DFT-PBEsol run on rutile (TiO₂), -1% biaxial strain in the (001) plane finished: computed widest gap near the Fermi level = 1.863 eV, computed gap between filled and empty levels = 1.863 eV [observed: unstrained TiO2 (rutile, P42/mnm): band gap = 3.03 eV (bulk)]
HSE06@PBE run on M'-YTaO4 (space group P2/c), N substituting for O (4-fold site), 6.25% N finished: computed widest gap near the Fermi level = 2.829 eV, computed gap between filled and empty levels = 2.234 eV, net spin moment of the cell = 1 μB, largest spin moment on one atom = 0.224 μB [observed: undoped YTaO4 (P2/c): band gap = 5.1 eV (powder, absorption edge and luminescence excitation)]
DFT-PBE run on tetragonal Co₃O₄ (space group I4₁/amd), substitutional Mn impurity at the Co site (Mn_Co) (4-fold site), 1-in-12 replacement (remark: doubtful: the cells may be in different spin or electronic states, so their differences needn't come from the stated change) finished: computed widest gap near the Fermi level = 0.413 eV, computed gap between filled and empty levels = 0.413 eV
PBEsol0 run on orthorhombic Ti₂PbSrO₆ (space group Pmm2), substitutional Sn impurity at the Ti site (Sn_Ti), 1-in-8 replacement finished: computed widest gap near the Fermi level = 4.289 eV, computed gap between filled and empty levels = 4.289 eV [observed: Pb0.5Sr0.5TiO3 (alloy): optical gap = 3.55 eV (film)]
r2SCAN+rVV10 run on ZrSSe (space group P1) finished: computed widest gap near the Fermi level = 0.834 eV, computed gap between filled and empty levels = 0.834 eV [observed: ZrSSe (alloy, P-3m1): band gap = 1.32 eV (optical absorption)]
DFT-PBEsol run on rhombohedral HgNa₄P₂ (space group R-3m), substitutional C impurity at the P site (C_P), 1-in-8 replacement finished: computed widest gap near the Fermi level = 0.573 eV, computed gap between filled and empty levels = 0.000 eV
rev-vdW-DF2 run on Sc2Ge2Te5 (space group P-3m1), As substituting for Te (next to 6 Ge), 1 in 20 finished: computed widest gap near the Fermi level = 0.531 eV, computed gap between filled and empty levels = 0.000 eV
DFT-PBEsol run on α-NbBiO₄ finished: computed widest gap near the Fermi level = 2.973 eV, computed gap between filled and empty levels = 2.973 eV [observed: band gap = 3.08 eV (powder, diffuse reflectance)]
DFT-PBEsol run on monoclinic ordered ZnS₀.₅Se₀.₅ (space group Cm) finished: computed widest gap near the Fermi level = 1.549 eV, computed gap between filled and empty levels = 1.549 eV
r2SCAN+D3(BJ) run on In2Ga6Se5S3 (space group P3m1) finished: computed widest gap near the Fermi level = 1.200 eV, computed gap between filled and empty levels = 1.200 eV
DFT-r2SCAN run on trigonal SnZr₂Hf₂S₁₀ (space group P-3m1), neutral antisite Sn on the Zr sublattice (Sn_Zr), cell size N_atoms = 45 (remark: doubtful) finished: computed widest gap near the Fermi level = 0.618 eV
DFT-PBEsol run on rhombohedral MgGeTi₂O₆ (space group R3), neutral Ge vacancy (V_Ge), cell size N_atoms = 40 finished: computed widest gap near the Fermi level = 1.447 eV, computed gap between filled and empty levels = 1.133 eV
DFT-r2SCAN run on cubic TiSrLiH₆ (space group F-43m), substitutional Pt impurity at the Ti site (Pt_Ti), 1-in-4 replacement finished: computed widest gap near the Fermi level = 1.629 eV, computed gap between filled and empty levels = 0.000 eV
PBE+D3(BJ) run on trigonal ordered Mo₀.₅W₀.₅STe (space group P3m1) finished: computed widest gap near the Fermi level = 0.416 eV, computed gap between filled and empty levels = 0.416 eV
HSE06@PBE run on triclinic ordered Mg₀.₅Cd₀.₂₅Zn₀.₂₅O (space group P1) finished: computed widest gap near the Fermi level = 2.681 eV, computed gap between filled and empty levels = 2.681 eV
DFT-HSE06 run on rock-salt SnTe (space group Fm-3m), Pb substituting for Sn, 1 in 16 finished: computed widest gap near the Fermi level = 0.265 eV, computed gap between filled and empty levels = 0.265 eV [observed: undoped SnTe (NaCl type, Fm-3m): band gap = 0.18 eV (300 K)]
HSEsol run on rhombohedral Al₂CS (space group R3m), ε_biaxial = -2%, strain plane (0001) in the ordered-cell basis finished: computed widest gap near the Fermi level = 1.518 eV, computed gap between filled and empty levels = 1.518 eV
DFT (LDA) run on monoclinic GeSi₁₃ (space group Cm) finished: computed widest gap near the Fermi level = 0.503 eV, computed gap between filled and empty levels = 0.503 eV
DFT-PBE run on Ga4Al3Sb7 (space group Cm), As substituting for Sb (site 1 of 7), 1 in 21 finished: computed widest gap near the Fermi level = 0.607 eV, computed gap between filled and empty levels = 0.607 eV
HSE06@PBE run on trigonal ordered ZnS₀.₂₅Se₀.₅Te₀.₂₅ (space group P3m1), neutral Se self-interstitial (Seᵢ), cell size N_atoms = 32 finished: computed widest gap near the Fermi level = 1.327 eV, computed gap between filled and empty levels = 1.327 eV
HSE06@PBE run on alpha-cristobalite SiO₂ (space group P4₁2₁2), substitutional B impurity at the Si site (B_Si), 12.5% B-doped finished: computed widest gap near the Fermi level = 6.549 eV, computed gap between filled and empty levels = 0.986 eV, net spin moment of the cell = 1 μB, largest spin moment on one atom = 0.141 μB [observed: undoped SiO2 (quartz, P3121): band gap = 9.0 eV (approximate)]
DFT-PBE run on HgZnS2 (space group Cm), neutral Zn vacancy, under +0.5% of biaxial strain in the (10-10) plane (on the ordered crystal's own axes), 32-atom cell finished: computed widest gap near the Fermi level = 0.763 eV, computed gap between filled and empty levels = 0.000 eV
SCAN run on hexagonal ordered W₀.₅Mo₀.₅O₂ (space group P-6m2), neutral O self-interstitial (Oᵢ), cell size N_atoms = 24 finished: computed widest gap near the Fermi level = 0.556 eV, computed gap between filled and empty levels = 0.556 eV
DFT-PBE run on monoclinic ordered W₀.₅Mo₀.₅O₃ (space group Pm), neutral O vacancy (V_O) (site 1 of 6), cell size N_atoms = 32 (remark: doubtful) finished: computed widest gap near the Fermi level = 0.879 eV
DFT (LDA) run on tetragonal SnSi₂Ge₃ (space group I-4m2), substitutional C impurity at the Ge site (C_Ge) (next to 4 Si), 6.67% C-doped finished: computed widest gap near the Fermi level = 0.203 eV, computed gap between filled and empty levels = 0.203 eV
DFT-r2SCAN run on rhombohedral ordered In₀.₅Al₀.₅N (space group R-3m), ε_biaxial = -0.5%, strain plane (0001) in the ordered-cell basis finished: computed widest gap near the Fermi level = 2.602 eV, computed gap between filled and empty levels = 2.602 eV [observed: In0.5Al0.5N (alloy, wurtzite, P63mc): optical gap = 2.56 eV (film, sputtered on sapphire, degenerate n-type 10^20-10^21 cm-3, Burstein-Moss shifted)]
DFT-HSE06 run on Si2N2O (space group Cmc21), Ga substituting for Si, 1 in 12 finished: computed widest gap near the Fermi level = 5.624 eV, computed gap between filled and empty levels = 0.227 eV, net spin moment of the cell = 0.998 μB, largest spin moment on one atom = 0.227 μB
DFT-PBEsol run on GeBi2Te4, sheet finished: computed widest gap near the Fermi level = 0.386 eV, computed gap between filled and empty levels = 0.386 eV
DFT-PBEsol run on trigonal ordered Ga₀.₅Al₀.₅As (space group P3m1), neutral Al vacancy (V_Al) (site 2 of 3), cell size N_atoms = 48 (remark: doubtful: the moment doesn't fit the electron count, so bands are partly filled on this k-mesh) finished: computed widest gap near the Fermi level = 0.501 eV, computed gap between filled and empty levels = 0.000 eV
HSE06@PBE run on rhombohedral Ca₂NF (space group R-3m), neutral N vacancy (V_N), cell size N_atoms = 28 (remark: doubtful) finished: computed widest gap near the Fermi level = 1.130 eV
DFT-PBEsol run on tetragonal LiRbS (space group P4/nmm), substitutional Sb impurity at the S site (Sb_S), 1-in-8 replacement finished: computed widest gap near the Fermi level = 1.828 eV, computed gap between filled and empty levels = 0.000 eV
r2SCANh run on rhombohedral AlScCTe (space group R3m), neutral Sc vacancy (V_Sc), cell size N_atoms = 28 finished: computed widest gap near the Fermi level = 1.352 eV, computed gap between filled and empty levels = 1.352 eV, net spin moment of the cell = 3 μB, largest spin moment on one atom = 0.329 μB